Calculated properties

When alpha-Mg2C3 is calculated with PET-MAD-S 1.6 (machine-learned potential), the volume per atom is 12.6 Å^3/atom.
We ran DFT (PBEsol) on Ca1 Co1 P2 Rh1 [I-4m2] and found that its volume per atom is 14.5 Å^3/atom.
We ran r²SCAN+rVV10 on La1 O2 [Immm] and found that its volume per atom is 16.3 Å^3/atom.
When Bi7 Hf4 Sb1 [I-42m] is calculated with OFR2, the volume per atom is 25.9 Å^3/atom.
We ran DFT (PBEsol) on Cd3 Mg1 Se4 [P-43m] and found that its volume per atom is 27.6 Å^3/atom.
In the lab, AgTlI2 (I4/mcm) shows a volume of 33.30 Å³/atom (diffraction). When AgTlI2 [I4/mcm] is calculated with PET-MAD-S 1.6 (machine-learned potential), the volume per atom is 34.4 Å^3/atom.
When Al3 As2 Ga1 Sb2 [Cm] is calculated with PET-OMat-S (machine-learned potential), the volume per atom is 26.8 Å^3/atom.
When Pt3 Ti2 [Cmcm] is calculated with MACE-MPA-0 (machine-learned potential), the volume per atom is 15.8 Å^3/atom.
We ran DFT (r2SCAN) on Hf2 In3 Rh2 Sc1 [Ama2] and found that its volume per atom is 19.6 Å^3/atom.
When Be3 Hg1 Mg2 Te6 [Cm] is calculated with hybrid DFT (HSE06), the volume per atom is 28.0 Å^3/atom.
When Cd4 S3 Se6 Te1 Zn6 [Pm] is calculated with N12, the volume per atom is 24.3 Å^3/atom.
We ran SevenNet-0 (machine-learned potential) on Al3 Cu3 Ni1 [R3m] and found that its volume per atom is 13.2 Å^3/atom.
When Fe4 Pd2 Pt3 [Fmm2] is calculated with DFT (r2SCAN), the volume per atom is 14.1 Å^3/atom.
When Br1 I5 Ti1 Zr1 [Cm] is calculated with r²SCAN+D3(BJ), the volume per atom is 36.4 Å^3/atom.
When Ga3 N2 P1 [C2] is calculated with hybrid DFT (HSE06), the volume per atom is 13.9 Å^3/atom.
When S1 Se5 Ti2 [Pm] is calculated with r²SCAN+D3(BJ), the volume per atom is 21.0 Å^3/atom.
When C1 Ge1 Si5 Sn1 [I-4] is calculated with PET-MAD-S 1.6 (machine-learned potential), the volume per atom is 18.6 Å^3/atom.
We ran DFT (r2SCAN) on InGaAlP3 [Cmc21] and found that its volume per atom is 22.0 Å^3/atom.
We ran DFT (r2SCAN) on Cd1 Mn1 Ni6 [P4/mmm] and found that its volume per atom is 11.9 Å^3/atom.
When Co6 Ir1 Ni2 Pt1 [Pm] is calculated with DFT (PBEsol), the volume per atom is 11.6 Å^3/atom.
When CsMgTlCl6 [P312] is calculated with DFT (PBEsol), the volume per atom is 32.6 Å^3/atom.
We ran DFT (PBEsol) on Al1 Mg2 Pd5 [Pbam] and found that its volume per atom is 14.7 Å^3/atom.
We ran r²SCAN+D3(BJ) on Hg3AsPCl2 [P1] and found that its volume per atom is 27.6 Å^3/atom.
We ran PET-OMat-S (machine-learned potential) on Ga4 S1 Se1 Si2 [I-4] and found that its volume per atom is 23.1 Å^3/atom.
When Au6 In3 Sb2 [P21/c] is calculated with DFT (PBEsol), the volume per atom is 21.4 Å^3/atom.
We ran PET-OMat-S (machine-learned potential) on Hf1 Sb4 Sr2 Zr1 [P2/m] and found that its volume per atom is 30.4 Å^3/atom.
We ran DFT (r2SCAN) on La3Mn2Sb3O14 [R-3m] and found that its volume per atom is 13.3 Å^3/atom.
When Nb2 Ru1 Zr2 [R3m] is calculated with PET-OMAD-S (machine-learned potential), the volume per atom is 17.9 Å^3/atom.
When Cu2 Ga2 S3 Se2 Zn1 [Cm] is calculated with DFT (PBEsol), the volume per atom is 19.7 Å^3/atom.
We ran vdW-DF3-opt1 on Ba1 Ca1 Sb1 [P4/nmm] and found that its volume per atom is 35.6 Å^3/atom.
When Mg1 Si2 Sr1 Zn2 [P-3m1] is calculated with MACE-MPA-0 (machine-learned potential), the volume per atom is 20.0 Å^3/atom.
As measured, K1 Mn1 O4 (Pnma) has a volume of 16.20 Å³/atom (diffraction). When K1 Mn1 O4 [Pnma] is calculated with hybrid DFT (HSE06), the volume per atom is 16.8 Å^3/atom.